Calculated properties

We ran GLLB-SC on an ultrathin sheet of orthorhombic ordered GeSe0.5S0.5 in Pmc21 (2 layers) and found that its calculated direct band gap is 2.077 eV. Experimentally, bulk GeSe0.5S0.5 (alloy, Pnma) has a smallest direct gap of 1.38 eV (polarised absorption and photoreflectance).